We ran WC on tetragonal LaTi2SnC (P4/mmm, tetragonal) (remark: doubtful: it includes the strain energy of another functional's geometry) and found that its formation enthalpy is -0.29 eV/atom.
We ran MS2 on hexagonal Ti4C2SbTe (P-6m2, hexagonal) (cell parameters taken from Hf4C2SbTe) and found that its density of states N(E) averaged over approximately EF ± 0.2 eV is 0.616 states/eV per atom.
When tetragonal SrW2Si2C (P4/mmm, tetragonal) is calculated with PBEsol, the mean atomic volume is 16.2 Å^3/atom.
We ran r2SCAN on tetragonal La2AlCd (P4/mmm, tetragonal) (cell parameters taken from La2InCd) and found that its calculated band gap Eg is 0.00 eV.
When tetragonal HgTaPd (P4/nmm, tetragonal) is calculated with optB88-vdW, the density of states N(E) averaged over approximately EF ± 0.2 eV is 0.427 states/eV per atom.
When tetragonal CsAgC2 (P4/mmm, tetragonal) is calculated with HLE16, the electron effective mass m* is 0.66 mₑ.
When rhombohedral V4Mo (R-3m, rhombohedral) (pressure: 4 GPa) is calculated with r2SCAN (remark: without LO-TO splitting), the highest optical phonon frequency at Γ is 274 cm-1.
When monoclinic Be2F3I (Cm, monoclinic) is calculated with LDA, the formation enthalpy is -2.62 eV/atom.
We ran PBEsol on hexagonal CsLuO2 (P6_3/mmc, hexagonal) and found that its second-order elastic constant C13 is 36.09 GPa, its second-order elastic constant C33 is 172.1 GPa, its second-order elastic constant C44 is 25.76 GPa, its Voigt-Reuss-Hill Poisson ratio ν_VRH is 0.277, its polycrystalline longitudinal elastic wave velocity vl is 4.371 km s⁻¹ and its isotropic aggregate VS is 2.427 km s⁻¹.
We ran PBEsol on In4AlP4Sb (R3m) and found that its formation enthalpy is -0.20 eV/atom.
We ran PBEsol on cubic Cu3Sn (Pm-3m, cubic) and found that its mean atomic volume is 13.8 Å^3/atom. Experimentally, Cu3Sn (Cmcm) has a volume of 14.29 Å³/atom (293 K, diffraction).
We ran r²SCAN+rVV10 on rhombohedral HgCdSe2 (R3m, rhombohedral) (cell parameters taken from HgZnSe2) (remark: doubtful: the gap is so narrow that the bands may be crossed or inverted) and found that its calculated band gap Eg is 0.14 eV.
When orthorhombic IBr (Cmcm, orthorhombic) (cell parameters taken from ICl) is calculated with PET-OMat-S+D3(BJ) (machine-learned potential) (remark: doubtful: it relaxed to a cell whose proportions differ from the given one's by over 8%), the lowest zone-centre optic mode frequency (negative when imaginary) is 44.48 cm-1.
We ran r2SCAN on wurtzite ZnTe (P63mc) (+4.5% uniaxial strain along [0001]) and found that its lattice parameter a is 4.277 Å, its c-axis lattice parameter is 7.414 Å, its crystallographic density Dx is 5.456 g/cc, its mean distance to the closest neighbouring atom is 2.658 Å, its minimum distance from Te to its nearest neighbors is 2.658 Å and its distance from Te to its farthest first-shell neighbor is 2.724 Å. In the lab, unstrained ZnTe (hexagonal high-temperature form, P63mc) shows a = 4.31, c = 7.09 Å (high-temperature form, above 430 C). In the lab, unstrained ZnTe (zincblende, F-43m) shows a density of 5.6 g/cm³ (300 K).
We ran r²SCANh on ε-InSe (P-6m2) (-1.2% biaxial strain in the (0001) plane) and found that its calculated lowest direct band-gap energy E_dir is 1.541 eV. In the lab, unstrained InSe (P-6m2) shows a band gap of 1.31 eV (4 K, near-band-edge photoluminescence peak).
We ran PBEsol on trigonal InAl5As4P2 (P3m1, trigonal) and found that its incompressibility is 73 GPa.
When TaV2Mn (Immm) is calculated with TM, the formation enthalpy is -0.15 eV/atom.
When tetragonal Al5P2AsN2 (I-4m2, tetragonal) (pressure: 1.5 GPa) is calculated with LDA, the static dielectric constant ε0 is 12.4.
When monoclinic Zr5Mo (C2/m, monoclinic) (-1.2% (001) biaxial strain) is calculated with PBEsol (remark: without LO-TO splitting), the highest optical phonon frequency at Γ is 200 cm-1.
We ran PBEsol on tetragonal CdZnSe2 (P-4m2, tetragonal) (+1% (001) biaxial strain) (remark: doubtful) and found that its static dielectric constant ε0 is 11.9.
When trigonal Nb2C (P-3m1, trigonal) is calculated with HSE06, the density of states N(E) averaged over approximately EF ± 0.2 eV is 0.217 states/eV per atom.
When rhombohedral InSi2 (R-3m, rhombohedral) is calculated with r2SCAN, the density of states N(E) averaged over approximately EF ± 0.2 eV is 0.240 states/eV per atom, the average band velocity magnitude at EF is 12.34 10⁵ m/s, the Drude plasma energy ħω_p averaged over directions is 6.977 eV, the intraband plasma frequency ωp (E ∥ ab) is 5.743 eV, the ħω_p,c is 8.948 eV and the ρ0λ averaged over transport directions is 13.59 10⁻¹⁶ Ω m².
When tetragonal MnAl2Te4 (I-42m, tetragonal) ([001]–[110] shear strain: +3.38%) is calculated with PBEsol+DMFT, the calculated band gap Eg is 1.62 eV.
When tetragonal Ga2SSe2 (I4_1md, tetragonal) is calculated with MACE-MPA-0 (machine-learned potential), the formation enthalpy is -0.61 eV/atom.